How well do first-principles methods describe NaCrSe2 (R-3m)?

### Lattice constant c
| source | value | notes |
|---|---|---|
| measured | 20.29 Å | NaHF2 type, hexagonal axes |
| r2SCAN | 20.25 Å | calculated |
| PBEsol | 20.23 Å | calculated |
| PBE | 20.48 Å | calculated |

### Curie-Weiss temperature
| source | value | notes |
|---|---|---|
| measured | 130 K | - |
| r2SCAN | 232 K | calculated |

### Volume
| source | value | notes |
|---|---|---|
| measured | 20.50 Å³/atom | 300 K, diffraction |
| PW91 | 21.04 Å³/atom | calculated |
| LDA | 19.36 Å³/atom | calculated |
| PBE | 21.09 Å³/atom | calculated |
| PET-OMat-S (machine-learned potential) | 21.13 Å³/atom | calculated |
| SevenNet-0 (machine-learned potential) | 21.09 Å³/atom | calculated |
| SevenNet-l3i5 (machine-learned potential) | 21.15 Å³/atom | calculated |
| r2SCAN | 20.72 Å³/atom | calculated |
| WC | 20.29 Å³/atom | calculated |
| OFR2 | 19.99 Å³/atom | calculated |
| r²SCAN+rVV10 | 20.4 Å³/atom | calculated |
| PBEsol | 20.16 Å³/atom | calculated |
| MACE-MPA-0 (machine-learned potential) | 21.27 Å³/atom | calculated |
| PBEsol+U | 20.76 Å³/atom | calculated |